Q: What does GGA-PBEsol give for Cs3RbNa2As2 (P3m1)?
A: The bulk modulus B is 12 GPa.

Task: estimate the r²SCAN result for AuGaTe2 (I-42d).
Answer: bulk modulus B 54 GPa

Q: What does PET-OMat-S (machine-learned potential) give for Ca6AuZn5 (Cmmm)?
A: The bulk modulus B is 33 GPa.

Q: What does GGA-PBEsol give for HfH2Se2 (C2/m) (remark: doubtful: it relaxed to a cell whose proportions differ from the given one's by over 8%)?
A: The bulk modulus B is 12 GPa.

Task: estimate the GGA-PBEsol result for PdCoIn4 (P4/mmm).
Answer: bulk modulus B 96 GPa

Task: estimate the r²SCAN result for Cs4MgAs2 (R-3m).
Answer: bulk modulus B 12 GPa

In experiments on NiSi (Pnma), the bulk modulus is 165 GPa (powder, 300 K, synchrotron X-ray diffraction in a diamond anvil cell).
Q: What does r²SCAN give for B31 NiSi?
A: The bulk modulus B is 182 GPa.

Task: estimate the MACE-MPA-0 (machine-learned potential) result for Co4Sb4Te3S (P1).
Answer: bulk modulus B 103 GPa

Q: What does PET-MAD-S 1.6 (machine-learned potential) give for YZr5Zn6 (Immm)?
A: The bulk modulus B is 94 GPa.

Task: estimate the HSE result for CsK2I3 (I4/mmm).
Answer: bulk modulus B 10 GPa

Task: estimate the GGA-PBEsol result for LaY2Sc2 (P4/mbm).
Answer: bulk modulus B 41 GPa

Q: What does SevenNet-0 (machine-learned potential) give for Nb7Rh6 (R-3m)?
A: The bulk modulus B is 201 GPa.

Q: What does GGA-PBEsol give for NbRhNi2 (Pmmn)?
A: The bulk modulus B is 248 GPa.

Task: estimate the PET-OMat-S (machine-learned potential) result for Mg3Sc4Ru (P4/mmm).
Answer: bulk modulus B 57 GPa

Q: What does GGA-PBEsol give for Au2In2BiSb (P-4m2)?
A: The bulk modulus B is 76 GPa.

Q: What does MACE-MPA-0 (machine-learned potential) give for BaSrZr2As4O16 (C2/m)?
A: The bulk modulus B is 49 GPa.

Q: What does GGA-PBEsol give for AuInSn (C2/m)?
A: The bulk modulus B is 63 GPa.

Q: What does GGA-PBEsol give for Co2AuCuSn4 (P-3m1)?
A: The bulk modulus B is 118 GPa.

Task: estimate the MACE-MPA-0 (machine-learned potential) result for CaSnGe3O9 (C2).
Answer: bulk modulus B 99 GPa

Task: estimate the SevenNet-0 (machine-learned potential) result for BeHg4S5 (I-4).
Answer: bulk modulus B 52 GPa

Task: estimate the r²SCAN result for Ga3AlP3As (Pm).
Answer: bulk modulus B 85 GPa

Q: What does GGA-PBEsol give for ScZrCu4Ga2 (P-6m2)?
A: The bulk modulus B is 128 GPa.

Q: What does HSE give for Sr2FeRuO6 (Fm-3m)?
A: The bulk modulus B is 178 GPa.

Q: What does MACE-MPA-0 (machine-learned potential) give for Ti6Zn7 (R-3m)?
A: The bulk modulus B is 104 GPa.

Q: What does PET-MAD-S 1.6 (machine-learned potential) give for YAuCuIn (F-43m)?
A: The bulk modulus B is 80 GPa.

Q: What does MACE-MPA-0 (machine-learned potential) give for Al4AsSb3 (P3m1)?
A: The bulk modulus B is 55 GPa.

Task: estimate the MACE-MPA-0 (machine-learned potential) result for Y3WHf3N8 (R-3m).
Answer: bulk modulus B 198 GPa

Q: What does PET-OMAD-S (machine-learned potential) give for Mg3ZnPt6Si2 (R3m)?
A: The bulk modulus B is 162 GPa.

Task: estimate the GGA-PBEsol result for Au2SnBi (P-6m2).
Answer: bulk modulus B 90 GPa

Task: estimate the MACE-MPA-0 (machine-learned potential) result for MnNi4Si5Ge (Cm).
Answer: bulk modulus B 132 GPa

Q: What does PET-OMat-S (machine-learned potential) give for Zr2Si2TeS (P4mm)?
A: The bulk modulus B is 74 GPa.

Q: What does HSE give for Hf2AgS4 (Fd-3m)?
A: The bulk modulus B is 83 GPa.